Simulation summary

| Crystal | Space group | Case | Functional | Remark | Result | experiment |
|---|---|---|---|---|---|---|
| wurtzite indium(III) antimonide | - | initially wurtzite | PBEsol | without LO-TO splitting | maximum zone-center phonon frequency (no LO-TO splitting) 175 cm⁻¹ | InSb (F-43m): highest zone-centre phonon = 184.8 cm⁻¹ |
| AlPb | P4/mmm | - | PBE | doubtful: the cell and its end members may not have kept one structure | mixing energy relative to Pb and Al in the Fm3̄m structure 282.9 meV/atom | - |
| brucite MgH₂O₂ | P3̄m1, no. 164 | uniaxially strained by +1% along [112̄0], zero transverse strain | PBE+D3(BJ) | - | strain energy 0.289 meV/atom; uniaxial tensile stress (negative in compression) 1.611 GPa | - |
| NiAgAl intermetallic | I4mm, no. 107 | - | PET-OMat-S (machine-learned potential) | without LO-TO splitting | maximum zone-center phonon frequency (no LO-TO splitting) 291 cm⁻¹ | - |
| CdZnSe2 | P-4m2 | - | PBEsol | - | unit cell dimension a 4.124 Å; c-axis length 5.916 Å; mass per unit volume 5.541 g/cm^3; mean nearest-neighbour (NN) spacing 2.500 Å; shortest center-to-vertex distance in the Zn coordination polyhedron 2.459 Å; longest Zn bond length in the first coordination shell 2.459 Å | - |
| Cr3Si-type Ti₃Pt | - | - | PBEsol | - | electrical resistivity at 300 K 66.6 μΩ-cm | - |
| beta1-trinickel silicide | - | - | PBEsol | - | unit cell dimension a 3.462 Å; mass per unit volume 8.173 g/cm^3; mean nearest-neighbour (NN) spacing 2.448 Å | a = 3.507 Å (Cu3Au type), density = 7.91 g/cm³ (X-ray) |
| scandium gallium nitride (Sc₂GaN₃) | Immm, no. 71 | - | PET-MAD-S 1.6 (machine-learned potential) | - | mean atomic volume 10.8 A^3/atom | - |